formula	symmetry	system	experimental value	functional	remark	result
tetragonal Ni2Cu	I41/amd	(001) slab, 10.5 Å film	-	HSE06	doubtful	DOS spin polarization near EF 30.16 %
tetragonal AgZn4	I4/mmm	neutral vacant zinc site (VZn) (next to 12 Zn), 25-atom cell	-	HISS	-	density of electronic states g(E) within roughly 0.4 eV on either side of the Fermi level 0.216 states/eV per atom
monoclinic BaCa3Zn4Sn4	C2/m	-	-	r2SCAN	-	density of electronic states g(E) within roughly 0.4 eV on either side of the Fermi level 0.214 states/eV per atom
trigonal Na2CdSTe	P3m1	-	-	HSE06	-	theoretical widest gap in the density of states around EF 2.193 eV; theoretical HOMO-LUMO energy gap ΔEHL 2.193 eV
monoclinic InGa2P3	C2	(100) slab, 11.8 Å film	-	HSE06	-	ionisation energy 5.64 eV
AlB2-type ScZn2	-	neutral vacant scandium site (VSc), 36-atom cell	-	r2SCAN	-	mean radial shift ⟨Δr⟩ of the defect's first neighbours (negative if inward) -0.017 Å; maximum host-atom displacement Δr_max 0.060 Å
Pb2Sn4S3Se3	P-3m1	(10-10) surface, 7.2 Å film	-	LDA	-	ionisation energy 5.05 eV
α-TeO2	P41212	substitutional boron impurity at the tellurium site (BTe), 1 in 8	undoped TeO2 (P43212): band gap 3.69 eV (powder, 295 K, diffuse reflectance)	HSE06	-	theoretical widest gap in the density of states around EF 3.671 eV; theoretical HOMO-LUMO energy gap ΔEHL 0.000 eV
monoclinic Nb2Sn3S6Se4	Cm	two-dimensional (2D) nanosheet, 1 layer	-	rev-vdW-DF2	-	conduction band minimum below the vacuum level 5.64 eV
LiInS2	Pna21	(100) surface, 13.8 Å film	-	LDA	doubtful: it includes the strain energy of another functional's geometry	surface formation energy 0.61 J/m^2
orthorhombic HfTi3Si4	Pmc21	(110) slab, 8.3 Å film	-	mBEEF	doubtful: it includes the strain energy of another functional's geometry	surface formation energy 2.22 J/m^2
monoclinic Y4GeBiSe2	P2/m	-	-	HSE06	-	density of electronic states g(E) within roughly 0.4 eV on either side of the Fermi level 0.239 states/eV per atom
tetragonal Zn4S2SeTe	P-4m2	neutral vacant selenium site (VSe), 32-atom cell, from the pure elements	-	LDA	doubtful: it includes the strain energy of another functional's geometry	E_f 4.05 eV
Ag2Te2Se	C2/m	(100) surface, 13.8 Å film	-	r2SCAN	doubtful: it includes the strain energy of another functional's geometry	surface formation energy 0.39 J/m^2
tetragonal SrCoZnP	P4/nmm	neutral zinc antisite on the cobalt site (ZnCo), 32-atom cell, from the pure elements	-	PBEsol	-	E_f 1.57 eV
cubic MnIr3	Pm-3m	(111) slab, 6.5 Å film	-	r2SCAN+rVV10	-	workfunction 5.15 eV
trigonal Sc2Zn2O5	P-3m1	neutral vacant oxygen site (VO) (next to 3 Sc and 3 Zn), 36-atom cell	-	HSE06	-	theoretical widest gap in the density of states around EF 2.647 eV; theoretical HOMO-LUMO energy gap ΔEHL 2.647 eV
tetragonal ZrCo4Ge6	I-42m	(001) slab, 4.3 Å film	-	LDA	-	density of electronic states g(E) within roughly 0.2 eV on either side of the Fermi level 0.633 states/eV per atom
hexagonal Zr2GaC	P63/mmc	-	-	SevenNet-0 (machine-learned potential)	without LO-TO splitting	ω_max(Γ) 494 cm-1
tetragonal La2Pt4Ga3Al	P-4m2	neutral platinum antisite on the lanthanum site (PtLa), 30-atom cell, from the pure elements	-	PBEsol	-	E_f 3.26 eV
rhombohedral CdZn5S3Se3	R3	neutral vacant selenium site (VSe), 24-atom cell, from the pure elements	-	PBEsol	-	E_f 2.80 eV
chalcopyrite CdSnP2	I-42d	Mg substituting for Sn, 1 in 8	-	r2SCAN	-	cell length a 5.891 Å; length of lattice vector c 11.72 Å; mean dopant–neighbour distance over the 4 closest atoms 2.530 Å; volume change per atom -0.379 %
tetragonal CaBe2N2	I4/mcm	-	-	GW (G0W0@PBE)	-	theoretical Eg^dir 3.794 eV
tetragonal ScHf2Al9	P4/mmm	neutral vacant aluminum site (VAl) (site 4 of 4), 24-atom cell, from the pure elements	-	PBEsol	-	E_f 1.48 eV